Simulation summary

SrCaLi (P4/nmm) / AM05 / volume 40 Å³/atom
HfZr₂TiO₈ (I-42m), +2% biaxial strain in the (001) plane / r2SCAN meta-GGA / volume 11 Å³/atom
Ga4PAs3 (I-42m) / DFT-LDA / volume 21 Å³/atom
LaMoNAs (P4/nmm) / DFT (PBEsol) / volume 17 Å³/atom
CaAgCuSi₂ (I-4m2), at 6 GPa / HISS / volume 17 Å³/atom
monoclinic Cu2GeS3 (Cc), +1.6% uniaxial strain along [001] / DFT (PBEsol) / volume 18 Å³/atom
AlBr2I (P-1), at 2 GPa / PET-OMat-S+D3(BJ) (machine-learned potential) / volume 29 Å³/atom
Ba3PtO4 (I4/mmm), -0.5% biaxial strain in the (001) plane / HSE06 hybrid DFT / volume 18 Å³/atom
Al₃Ga₂Sb₂As₃ (Cm), +1% biaxial strain in the (001) plane / HISS / volume 25 Å³/atom
HfNiAl5 (P4/mmm) / r2SCAN-L / volume 16 Å³/atom
GaSF (R3m), at 4 GPa / CHGNet 0.3.0+D3(BJ) (machine-learned potential) / volume 18 Å³/atom
W₄Si₃C (Fmm2) / OFR2 / volume 14 Å³/atom
YRhC₂ (Amm2), +1% uniaxial strain along [010] / r2SCAN+D3(BJ)-ATM+SOC / volume 13 Å³/atom
Ag₅Al (P4/mmm), at 6 GPa / DFT (PBEsol) / volume 16 Å³/atom
TiMo₃S₆Te₂ (P3m1), -1.5% biaxial strain in the (0001) plane / DFT-LDA / volume 18 Å³/atom
CaAgP (F-43m) / r2SCAN meta-GGA / volume 22 Å³/atom; vs measured: CaAgP (P-62m): volume 19.93 Å³/atom (diffraction)